First-principles data

In2GaN3 [P61]
functional: G0W0 with spin-orbit coupling
theoretical Eg: 1.29 eV

Li4Sc3Zr7Ir8Cu3Sn6Sb4 [Cm]
functional: r²SCAN
theoretical Eg: 0.68 eV

chalcopyrite CuInSe2
functional: HSE06
theoretical Eg: 0.75 eV
experimental value: band gap 1.04 eV (chalcopyrite, single crystal, 300 K, spectroscopic ellipsometry)

HgSn7S8 [Pmc21]
functional: r2SCAN+rVV10
theoretical Eg: 0.91 eV

NbIn7Sb8 [F-43m]
functional: r2SCAN+rVV10
theoretical Eg: 0.37 eV

LiBeB5As [Cmce]
functional: r2SCAN+rVV10
theoretical Eg: 2.66 eV

BiSbSe3 [R3m]
functional: r2SCAN+rVV10
remark: without spin-orbit coupling
theoretical Eg: 0.39 eV

CuIn15WSi7O40 [Pm]
functional: r2SCANh
theoretical Eg: 1.31 eV

Na15Ag(CN2)8 [Cm]
functional: HSE06
theoretical Eg: 3.88 eV

Ba3Sr(O2)4 [C2/m]
functional: r2SCAN+rVV10
theoretical Eg: 2.75 eV

Tl31Bi(P2O7)8 [Cm]
functional: HSE06
theoretical Eg: 1.58 eV

PbLa3Mo6O24 [P1]
functional: r2SCANh
theoretical Eg: 2.19 eV

Ca8(HTe)(OH)15 [Cm]
functional: HSE06
theoretical Eg: 4.32 eV

delta′-Ti2N
functional: r²SCAN
theoretical Eg: 0.00 eV

(CO2)(TeF6) [R-3]
functional: r2SCAN+rVV10
theoretical Eg: 4.18 eV

CaNb4O11 [P6322]
functional: HSE06
theoretical Eg: 4.24 eV

Sn2GeO6 [P21/c]
functional: HSE06
theoretical Eg: 3.21 eV

TlInTeO6 [P321]
functional: HSE06
theoretical Eg: 2.14 eV

orthorhombic InS
functional: DD-r2SCANH with spin-orbit coupling
theoretical Eg: 1.81 eV
experimental value: band gap 1.9 eV (single crystal, 300 K, optical measurements)

Nb2MoO6(SO4)2 [R-3]
functional: HSE06
theoretical Eg: 2.76 eV

BaGe2O5 [Cmce]
functional: r²SCAN
theoretical Eg: 2.77 eV

Mg3HgO2F4 [Cmcm]
functional: HSE06
theoretical Eg: 5.48 eV

Ba3PO4N [P21/c]
functional: HSE06
theoretical Eg: 4.63 eV

Mg3TeO6 [Ia-3]
functional: HSE06
theoretical Eg: 4.14 eV

ordered GeSe0.875S0.125 [Cc]
functional: HSE06
theoretical Eg: 0.91 eV

BiSiBO5 [P31]
functional: r²SCAN
theoretical Eg: 4.30 eV

MgHfO3 [R3c]
functional: PBE0
theoretical Eg: 7.65 eV

Tl2MoO6 [Aea2]
functional: HSE06
theoretical Eg: 1.40 eV

NbZnAl2 [I4/mmm]
functional: r²SCAN
theoretical Eg: 0.00 eV

Li2VF6 [R-3]
functional: HSE06
theoretical Eg: 2.69 eV

Pr2HoTaN4 [C2/c]
functional: PBEsol
remark: 4f levels left out
theoretical Eg: 0.00 eV

RhSi [Pnma]
functional: HSE06
theoretical Eg: 0.00 eV